DFT results

| Compound | Space group | System | experimental value | Functional | Remark | Result |
|---|---|---|---|---|---|---|
| Co2RuAl3 | P4/mmm | - | - | HSE06 | - | lowest zone-center optical phonon frequency (negative if imaginary) 149.4 cm^-1 |
| TiPt$_{5}$P | P4/mmm | - | - | MACE-MPA-0 (machine-learned potential) | without LO-TO splitting | highest-frequency Γ mode without LO–TO splitting 314 cm^-1 |
| Be$_{2}$Zn$_{3}$S$_{2}$Se$_{3}$ | R3m | - | - | r2SCAN | - | m$_{e}$* 0.22 m₀ |
| wolframite-type ScNbO4 | P2/c | +1% uniaxial strain along [001] | - | r2SCAN | without LO-TO splitting | highest-frequency Γ mode without LO–TO splitting 819 cm^-1 |
| Be$_{3}$ZnSe$_{4}$ | P-43m | at 5 GPa | - | DD-RSH-CAM | - | calculated bandgap 3.9 eV |
| ZnCdHg2S4 | I-4 | - | - | r2SCAN | - | m$_{e}$* 0.09 m₀ |
| LaYCu$_{2}$S$_{4}$ | P-3m1 | under biaxial strain of +1.5% in the (11-20) plane, other dimensions fixed | - | M11 | - | calculated minimum direct energy gap 8.245 eV |
| CaZrBi$_{2}$ | R-3m | +1.2% [1-100] uniaxial strain | - | PBEsol | - | lowest zone-center optical phonon frequency (negative if imaginary) 86.37 cm^-1 |
| HfPt$_{2}$Zn | P4/mmm | - | - | r2SCAN | - | density of states within about 0.2 eV of the Fermi energy 0.510 states/eV per atom; Drude plasma energy ħω_p averaged over directions 5.012 eV; unscreened plasma energy in the basal plane 2.556 eV; Drude plasma energy ħω_p along the c axis 7.892 eV; orientation-averaged ρλ product 12.98 10⁻¹⁶ Ω m²; basal-plane ρλ 42.61 10⁻¹⁶ Ω m² |
| Co$_{2}$NiZnN | P4/mmm | - | - | HSE06 | - | volume 11 Å3/atom |
| Mg$_{2}$La | Fd-3m | at the lattice parameters of Mg$_{2}$Y | - | r2SCAN | - | lowest zone-center optical phonon frequency (negative if imaginary) 73.45 cm^-1 |
| GeSi4C | Imm2 | - | - | LDA+SOC | doubtful: it includes the strain energy of another functional's geometry | formation energy 0.3 eV atom⁻¹ |
| BaCu2P2 | I4/mmm | - | - | PBEsol | - | compression modulus 75 GPa |
| D022 MoNi$_{3}$ | - | - | MoNi3 (Pmmn): volume 11.90 Å³/atom (diffraction) | MACE-MPA-0 (machine-learned potential) | - | volume 12 Å3/atom |
| TaFeIr$_{2}$ | I-4m2 | - | - | PBEsol | not the ground state | lowest zone-center optical phonon frequency (negative if imaginary) 121.8 cm^-1 |
| Ba$_{3}$HfZrTiO$_{9}$ | P3m1 | - | - | PET-OMat-S+D3(BJ) (machine-learned potential) | without LO-TO splitting | highest-frequency Γ mode without LO–TO splitting 776 cm^-1 |
| Na2InRhCl6 | R3 | on the lattice of Na2LiRhCl6 | - | PET-OMat-S+D3(BJ) (machine-learned potential) | - | lowest zone-center optical phonon frequency (negative if imaginary) 72.62 cm^-1 |
| Cs2NaSbSe4 | I-42m | - | - | PBEsol | - | volume 34 Å3/atom |
| TiMo$_{7}$ | Im-3m | - | - | PBEsol | - | volume 15 Å3/atom |
| cobalt mononitride | F-43m | at 3 GPa | - | HSE06 | - | density of states within about 0.2 eV of the Fermi energy 0.584 states/eV per atom; average Fermi velocity 5.917 10⁵ m/s |
| Ti$_{3}$Co$_{2}$Cu | P4/mmm | - | - | r2SCAN | - | cell length a 3.015 Å; c 9.050 Å; ρ 6.560 g/cm³; mean nearest-neighbour distance 2.599 Å; shortest Co nearest-neighbour distance 2.585 Å; longest Co bond length in the first coordination shell 2.609 Å |
| strontium yttrium oxide | Cmcm | at the lattice parameters of SrSc$_{2}$O$_{4}$ | unstrained SrY2O4 (Pnma): band gap 6.1 eV (vacuum-ultraviolet reflectance) | HSEsol+SOC | - | calculated bandgap 4.5 eV |
| CuHg$_{2}$GaS$_{4}$ | I-42m | - | - | BLYP | without LO-TO splitting | highest-frequency Γ mode without LO–TO splitting 285 cm^-1 |
| Ru$_{3}$Si | P4/mmm | - | - | LDA | - | volume 13 Å3/atom |